| Compound | Space group | Case | Method | Remark | Volume [Å³/atom] | observed |
|---|---|---|---|---|---|---|
| Y2CdCu3 | P4mm | - | PBEsol | - | 18 | - |
| ZnCo2Ge2 | P-3m1 | - | PBEsol | - | 13 | - |
| RhV | Cmmm | +4.5% isotropic strain within the (100) plane | r2SCAN | - | 14 | unstrained RhV (P4/mmm): volume = 13.58 Å³/atom (diffraction) |
| Al3BN4 | P-43m | - | MS0 | - | 9 | - |
| MnNi3 | R-3m | - | SOGGA11 | - | 12 | MnNi3 (Pm-3m): volume = 11.60 Å³/atom (diffraction) |
| ordered In0.8Ga0.2P0.4Sb0.6 | R3m | - | r2SCAN | - | 30 | - |
| ordered Hg0.2Cd0.8Se0.4Te0.6 | R3m | - | PBEsol | - | 32 | - |
| MnLiCsTe2 | I-4m2 | +0.8% isotropic strain within the (001) plane | SevenNet-0 (machine-learned potential) | not the ground state | 34 | - |
| ordered Ta1.5Nb0.5VC3 | P4mm | - | optB88-vdW | - | 11 | - |
| fluorite-type LaH2 | Fm-3m | - | LDA | - | 14 | volume = 15.17 Å³/atom (diffraction) |
| CuRh2Nb | Fm-3m | - | LDA | - | 14 | - |
| CuBrCl | P2/m | - | r2SCAN+D3(BJ) | doubtful | 23 | - |
| Ba2Ca2SiGeTe8 | Pm | - | PBEsol | - | 34 | - |
| Al5AgNbTi | P4/mmm | - | PBEsol | - | 16 | - |
| Ga6P2AsSb3 | P3m1 | +3.6% [0001] uniaxial strain | PET-MAD-S 1.6 (machine-learned potential) | - | 25 | - |
| BaBO3 | P1 | 3 GPa | OFR2 | - | 14 | - |
| Sn2Sc6C | Fm-3m | - | SevenNet-0 (machine-learned potential) | - | 20 | - |
| β-Sn | - | - | TPSS | - | 28 | volume = 27.05 Å³/atom (diffraction) |
| SnTi2Mg | P4/mmm | - | OFR2 | - | 18 | - |
| ZrBaO3 | I4/mcm | -1.5% isotropic strain within the (001) plane | PBEsol | - | 14 | unstrained ZrBaO3 (Pm-3m): volume = 14.73 Å³/atom (diffraction) |
| NaAuP2 | Cm | - | TM | doubtful: the cell isn't fully relaxed | 22 | - |
| Sn3AgSr | I4mm | - | PBEsol+U | - | 27 | - |
| Sc2Te3 | R-3c | - | PET-OMAD-S (machine-learned potential) | - | 29 | Sc2Te3 (Fddd): volume = 29.41 Å³/atom (298 K, diffraction) |
| Ag2Zr2Ca | I4/mmm | - | MS1 | - | 24 | - |